First-principles data

PBEsol gives InGaS3 (R32) a stiffness matrix element C33 of 131.0 GPa, a stiffness matrix element C44 of 21.18 GPa, a ν_H of 0.354, an aggregate compressional wave velocity V_P of 5.142 km/s, a polycrystalline transverse sound velocity of 2.447 km/s and a Debye temperature from elastic wave velocities of 302.2 K.
PET-OMAD-S (machine-learned potential) predicts that HgPbSTe (#123) (remark: without LO-TO splitting) has a highest optical phonon frequency at Γ of 122 1/cm.
PBE gives a two-dimensional (2D) nanosheet of GaIn3Se3S (biaxial strain ε_∥ = -2.4%) an E_strain of 10.17 meV atom⁻¹ and an average in-plane stress (tensile positive) of -1.901 N/m.
r²SCAN gives Ni2Cs3F9 (#194) a net spin moment of 0.14 μB per atom.
PBE gives Ni2In-type NiFeGe (biaxially strained by +0.8% in the (11-20) plane) an ε_⊥ (normal to the (11-20) plane) of -1.266 %.
PET-OMAD-S (machine-learned potential) predicts that Ru2CuAl6 (C2/m) has a polycrystalline shear modulus in the Voigt-Reuss-Hill approximation of 54.93 GPa, an isotropic Young's modulus in the Voigt–Reuss–Hill (VRH) scheme of 145.1 GPa, a ν_H of 0.320, an aggregate compressional wave velocity V_P of 6.031 km/s, a polycrystalline transverse sound velocity of 3.101 km/s and a Debye temperature from elastic wave velocities of 430.9 K.
rVV10 gives TaWCN (Pmm2) an E_f of -0.56 eV per atom.
SevenNet-l3i5 (machine-learned potential) gives Mn2Ba3O8 (#166) (under uniaxial strain of +1% in the [0001] direction) a mean atomic volume of 16.4 A^3/atom. In experiments on unstrained Mn2Ba3O8 (R-3m), the volume is 15.53 Å³/atom (295 K, diffraction).
PBE predicts that Sn2ZnMgO6 (#8) has a mean distance between the magnesium site and the 4 closest atoms of 1.981 Å.
SevenNet-l3i5 (machine-learned potential) predicts that Ni2GeSi (Pmn21) has an incompressibility of 158 GPa.
PBE predicts that ZrZnCSe (#156) (remark: doubtful) has a hole effective mass (harmonic mean over directions) of 1.430 m_e.
r²SCAN gives Sc4InN5 (R-3m) a hole effective mass (harmonic mean over directions) of 0.400 m_e.